First-principles data

Al2PAs (R3m), -1% biaxial strain in the (0001) plane | GFN1-xTB (tight binding) | average volume per atom: 21 Å³/atom
Cr3Si-type Nb$_3$Al, biaxial ε$_∥$ = -1%, (110) plane | r2SCAN | average volume per atom: 17 Å³/atom
pyrite-type PdAs$_2$ | PBEsol | average volume per atom: 18 Å³/atom [lab value: volume 17.87 Å³/atom (diffraction)]
orthorhombic ordered W$_{0.5}$Mo$_{0.5}$ (Cmmm), biaxial ε$_∥$ = +1%, (001) plane | MACE-MPA-0 (machine-learned potential) | average volume per atom: 16 Å³/atom
tetragonal LaYP$_2$ (P4/mmm) | r2SCAN | average volume per atom: 25 Å³/atom
delafossite CuTaN2 (R-3m), -1.6% biaxial strain in the (10-10) plane | PET-OMAD-S (machine-learned potential) | average volume per atom: 12 Å³/atom [lab value: unstrained CuTaN2 (R-3m): volume 12.38 Å³/atom (293 K, diffraction)]
orthorhombic InB$_6$N$_7$ (Fmm2) | GFN1-xTB (tight binding) | average volume per atom: 10 Å³/atom
cubic Cs$_4$CdPb$_3$Br$_{12}$ (Im$\bar{3}$m), biaxial ε$_∥$ = +2.4%, (001) plane | r2SCAN | average volume per atom: 41 Å³/atom
tetragonal Fe$_7$Co$_4$Ni$_3$ (P4/mmm), ε_[001] = -2.25%, uniaxial | CHGNet 0.3.0 (machine-learned potential) | average volume per atom: 11 Å³/atom
YMn6Sn6 (P6/mmm) | PBE | average volume per atom: 18 Å³/atom
rhombohedral CdZnSeTe (R3m) | PBEsol | average volume per atom: 23 Å³/atom
Cd4SSe2Te (P3m1) | SevenNet-0 (machine-learned potential) | average volume per atom: 31 Å³/atom